DFT results

We ran r²SCAN on Sb_i^0 in LaRhSb2 in #12 (32-atom host supercell) and found that its max. displacement of host atoms is 1.169 Å. We ran mBEEF on a (100) slab of ThCr2Si2-type Co2Si2Sr in #139 (thickness t = 7.8 Å) and found that its mean density of states in a window of roughly ±0.2 eV centred on E_F is 0.466 states/eV per atom. We ran r²SCAN on V_Ga^0 in Ga2Ir2La in #139 (25-atom host supercell) and found that its average outward displacement of the defect's nearest neighbors is -0.152 Å and its max. displacement of host atoms is 0.206 Å. We ran HISS+SOC on a (100) slab of AgLaO in #129 (thickness t = 8.0 Å) (remark: doubtful: the gap is so narrow that the bands may be crossed or inverted) and found that its computed minimum vertical band gap is 0.096 eV. When a (11-20) slab of Cs2F6Pb in #164 (thickness t = 12.8 Å) is calculated with r²SCAN+SOC, the specific surface energy is 0.29 J/m2. When Fe4NiPd3 in #139 is calculated with GGA-PBEsol, the mass per unit volume is 9.880 g/cm³, the mean nearest-neighbour distance is 2.588 Å and the avg. distance from Fe to its 12 NNs is 2.614 Å. We ran GGA-PBEsol on HfRuSc4 in #123 (remark: without LO-TO splitting) and found that its ω_max(Γ) is 289 cm⁻¹. When Al_P in enargite-type Cu3PS4 (1/4 substitution) is calculated with rMS-RPBEl, the computed largest eigenvalue gap in the neighborhood of the Fermi level is 1.403 eV and the computed occupied-unoccupied gap is 0.000 eV. When a (111) slab of F6PdRb2 in #225 (thickness t = 19.8 Å) is calculated with BEEF-vdW, the computed band-gap energy is 2.44 eV. We ran BEEF-vdW on Ag substituting for Rh in Ca2RhPdSn4 in Amm2 (1 in 4) (remark: doubtful: it includes the strain energy of another functional's geometry) and found that its substitution energy E_sub is 1.21 eV. We ran HSE on the (11-20) surface of HfTiNi2Si2 in R3m (9.9 Å film) and found that its valence band maximum below the vacuum level is 4.17 eV. We ran HSEsol on Nb_Sn^0 in K2NbO6Sn in #225 (40-atom host supercell) and found that its mean density of states in a window of roughly ±0.4 eV centred on E_F is 0.349 states/eV per atom. When V_Mo^0 (8-fold site) in Mo4Si5Ti2 in #15 (44-atom host supercell) is calculated with r²SCAN, the average outward displacement of the defect's nearest neighbors is -0.100 Å and the max. displacement of host atoms is 0.233 Å. We ran LDA (VWN) on a (10-11) slab of AgAu in #164 (thickness t = 9.6 Å) (remark: doubtful: it includes the strain energy of another functional's geometry) and found that its specific surface energy is 1.29 J/m2. When Te_Cu in wurtz-stannite CdCu2Se4Si (1/8 substitution) is calculated with r²SCAN, the total magnetization of the cell is 1 Bohr magnetons and the maximum local spin moment is 0.269 Bohr magnetons. We ran PET-MAD-S 1.6 (machine-learned potential) on a neutral Cu-on-Ca antisite in Ca2Cu2PAs in P-6m2 (24-atom cell, from the pure elements) and found that its E_f is 3.83 eV. We ran r²SCAN on V_Al^0 (site 3 of 3) in Al4Ba2GaSi3 in #115 (40-atom simulation cell, with respect to the elemental phases) (remark: doubtful) and found that its E_f is 0.62 eV. We ran r²SCAN on Li_Ge in thortveitite-type Ge2O7Sc2 in #12 (12.5% Li substitution) and found that its computed largest eigenvalue gap in the neighborhood of the Fermi level is 3.430 eV and its computed occupied-unoccupied gap is 0.952 eV. When CdCo2Si in #65 is calculated with SevenNet-0 (machine-learned potential), the mean atomic volume is 13.0 Å³ per atom. We ran PBEsol+D3(BJ) on a (100) slab of Br2Cl2MgRb2 in #139 (thickness t = 12.5 Å) and found that its valence band maximum below the vacuum level is 5.62 eV. When scheelite-type O4VY in #88 is calculated with GW (G₀W₀@r²SCAN), the computed largest eigenvalue gap in the neighborhood of the Fermi level is 4.742 eV and the computed occupied-unoccupied gap is 4.742 eV. Experiment gives O4VY (I41/amd) an optical gap of 4.0 eV (approximate absorption edge). When a neutral Ir-on-Ag antisite in Ba2IrAgC in P4/mmm (30-atom cell) is calculated with HSE, the mean density of states in a window of roughly ±0.4 eV centred on E_F is 0.293 states/eV per atom. We ran DFT-LDA on a (100) slab of BaBi2CaZn in #36 (thickness t = 7.1 Å) and found that its valence band maximum below the vacuum level is 3.36 eV. When Ag3InSe4Ti in #215 is calculated with HSE, the mean atomic volume is 29.1 Å³ per atom. When Ge_Hg in montroydite (HgO) in #62 (1/16 substitution) is calculated with RS-DDH, the computed largest eigenvalue gap in the neighborhood of the Fermi level is 1.582 eV and the computed occupied-unoccupied gap is 1.582 eV. As measured, undoped HgO (Pnma) has a band gap of 1.9 eV (powder). We ran GGA-PBEsol on LaZn4 in #63 and found that its E_f is -0.32 eV atom⁻¹. When it is measured, the formation enthalpy is -162 kJ/mol (give or take 0.031, at 298 K, by solution calorimetry in tin). When a (010) slab of AgCu3Ru2 in #38 (thickness t = 7.5 Å) is calculated with HSE, the workfunction is 4.45 eV. We ran GGA-PBEsol on Hf_W in GeSi3VW in #38 (1/6 substitution) and found that its mean density of states in a window of roughly ±0.4 eV centred on E_F is 0.324 states/eV per atom. We ran rev-vdW-DF2 on a sheet of BaSSe in #63 (2L) and found that its electron affinity is 3.84 eV. When Rh5InAl4 in P4/mmm is calculated with GGA-PBEsol (remark: without LO-TO splitting), the ω_max(Γ) is 404 cm⁻¹. We ran r²SCAN on a (100) slab of Ag2SSnTe2 in #36 (thickness t = 19.9 Å) and found that its electron affinity is 4.66 eV. We ran r²SCAN+rVV10 on CoCu8FePt6 in #2 and found that its computed band-gap energy is 0.00 eV.